Simulation summary

HfNiPdZn (P4/nmm); r2SCAN meta-GGA; cell volume per atom 14.8 A^3/atom
CaZn2P2 (P-3m1, #164); LAK; cell volume per atom 19.6 A^3/atom; vs measured: volume 19.31 Å³/atom (diffraction)
Zr3BeC3 (R3m); r2SCAN meta-GGA; cell volume per atom 12.0 A^3/atom
Cs2NbVN4 (F-43m, #216); DFT (PBE); cell volume per atom 20.3 A^3/atom
Ga2SeS2 (Imm2, #44); r2SCAN+D4; cell volume per atom 22.5 A^3/atom
NaBeP (P4/nmm, #129); LAK; cell volume per atom 15.5 A^3/atom
CsHg2AlF6 (Pmmm, #47); r2SCAN meta-GGA; cell volume per atom 16.8 A^3/atom
Sr5Y2Mn2O10 (R-3m, #166); r2SCAN+U; cell volume per atom 15.3 A^3/atom
Al(OH)2F (P-1, #2); rev-vdW-DF2; cell volume per atom 8.7 A^3/atom
ZnAl4TcS8 (Pmn21); r2SCAN+rVV10; cell volume per atom 17.7 A^3/atom
Ni2Ga5 (R-3m, #166), spin-restricted; r2SCAN meta-GGA; cell volume per atom 15.3 A^3/atom
GdHfAl6 (I4mm); r2SCAN meta-GGA; cell volume per atom 18.3 A^3/atom
CsLiSnAs2 (I-4m2, #119); r2SCAN+rVV10; cell volume per atom 27.7 A^3/atom
Ta3I7 (C2/m, #12); r2SCAN+rVV10; cell volume per atom 33.7 A^3/atom; vs measured: Ta3I7 (Cmce): volume 34.08 Å³/atom (diffraction)
Ti3InB4 (P-6m2, #187); DFT (PBE); cell volume per atom 11.3 A^3/atom
Rh2CuIn (Fm-3m, #225); r2SCAN meta-GGA; cell volume per atom 14.6 A^3/atom